First-principles data

1. In3Au3Sb2 (Pmm2, no. 25): GGA-PBE volume 26.3 Å³/atom
2. InAlGa2Sb4 (Pm, no. 6): MACE-MPA-0 (machine-learned potential) volume 31.3 Å³/atom
3. Sr2ZnWO6 (Fm-3m): MACE-MPA-0 (machine-learned potential) volume 13.1 Å³/atom; vs experiment: volume = 12.59 Å³/atom (diffraction)
4. GaSc2PO7 (Cm, no. 8): SevenNet-0 (machine-learned potential) volume 12.6 Å³/atom
5. Mn2BaSb2 (I4/mmm, no. 139): GGA-PBE (remark: not the ground state) volume 27.3 Å³/atom
6. AlScN2 (C2, no. 5): GGA-PBE volume 10.1 Å³/atom
7. MgCd3O4 (P-43m): RPBE volume 16.1 Å³/atom
8. AuKS (Cmcm, no. 63): PET-OMAD-S (machine-learned potential) volume 26.9 Å³/atom; vs experiment: volume = 26.89 Å³/atom (diffraction)
9. zinc-blende SiGe: GFN1-xTB (tight binding) volume 23.1 Å³/atom
10. LiSbO2 (P4mm, no. 99): rev-vdW-DF2 volume 14.6 Å³/atom
11. Mg2SnZn3S3Se3 (P31m): PET-OMAD-S (machine-learned potential) volume 23.6 Å³/atom
12. Cs2Ca2Br5Cl (I4/mmm): PET-OMat-S+D3(BJ) (machine-learned potential) volume 35.9 Å³/atom
13. BiAgCs2Br6 (P4/mmm, no. 123): PET-OMAD-S (machine-learned potential) volume 36.3 Å³/atom
14. BiNaSSe (R3m, no. 160): GGA-PBEsol volume 24.9 Å³/atom
15. hexagonal diamond Si (P63/mmc, no. 194): PET-OMat-S (machine-learned potential) volume 20.4 Å³/atom; vs experiment: Si (Fd-3m): volume = 20.02 Å³/atom (300 K, diffraction)
16. PtRhO4 (Cmmm, no. 65): PET-OMat-S (machine-learned potential) volume 11.0 Å³/atom
17. wurtzite SiC: LDA volume 10.1 Å³/atom; vs experiment: volume = 10.34 Å³/atom (diffraction)
18. Pt2NiPd2 (Cm): PET-OMat-S (machine-learned potential) volume 14.6 Å³/atom
19. Al2GeSiO7 (Cm, no. 8): rigid-ion Morse (force field) volume 10.3 Å³/atom
20. wurtzite AlAs (P63mc, no. 186): PBE+D3(BJ)-ATM volume 22.8 Å³/atom; vs experiment: AlAs (F-43m): volume = 22.67 Å³/atom (diffraction)
21. ZrSiC2 (Pmc21): GGA-PBE volume 13.0 Å³/atom
22. Al3InN4 (P3m1, no. 156): GGA-PBEsol volume 11.6 Å³/atom
23. B1 PbTe: GGA-PBEsol volume 33.2 Å³/atom; vs experiment: volume = 29.18 Å³/atom (diffraction)
24. VHfTi2Ge4Si4 (C222, no. 21): r²SCAN volume 15.0 Å³/atom
25. PbMgSeTe (R3m, no. 160): GGA-PBE volume 28.2 Å³/atom
26. SnSi2 (I-4m2, no. 119): LDA (remark: doubtful: it relaxed to a cell whose proportions differ from the given one's by over 8%) volume 24.0 Å³/atom
27. SnGe2SiO8 (P-1, no. 2): SevenNet-l3i5+D3(BJ) (machine-learned potential) volume 9.8 Å³/atom
28. scheelite-type WPbO4: GGA-PBEsol volume 14.6 Å³/atom; vs experiment: volume = 14.89 Å³/atom (diffraction)
29. Ru2LuSi2 (I4/mmm, no. 139): PET-OMAD-S (machine-learned potential) volume 15.9 Å³/atom; vs experiment: volume = 16.06 Å³/atom (diffraction)
30. C54 TiSi2 (Fddd): LDA volume 13.6 Å³/atom; vs experiment: volume = 14.14 Å³/atom (diffraction)
31. orthorhombic Mo2C: GGA-PBE volume 12.5 Å³/atom
32. TiHf2ZrO8 (C222, no. 21): GGA-PBE volume 13.6 Å³/atom